DFT results

When orthorhombic gadolinium nickel germanide GdNiGe3 (Cmmm) is calculated with r²SCAN, the volume is 18.1 Å³ per atom. When Sr2AuP (P21/m) is calculated with r2SCAN+rVV10, the volume is 27.5 Å³ per atom. When monoclinic GeTe3Zr (C2/m) is calculated with r2SCAN+rVV10, the volume is 31.0 Å³ per atom. We ran r²SCAN on monoclinic As3Ga5Te3 (Pc) and found that its volume is 26.6 Å³ per atom. When orthorhombic O4SiZn2 (Pbca) is calculated with r2SCANh, the volume is 11.4 Å³ per atom. Measurements on O4SiZn2 (R-3) find a volume of 12.42 Å³/atom (diffraction). When MgAg7Zn4 (P-1) is calculated with r²SCAN, the volume is 16.2 Å³ per atom. We ran r2SCAN+rVV10 on hexagonal Sr-Cu-Bi compound SrCuBi (P63/mmc) and found that its volume is 27.1 Å³ per atom. We ran r2SCAN+rVV10 on orthorhombic scandium indium telluride Sc4InTe6 (Cmcm) and found that its volume is 28.4 Å³ per atom.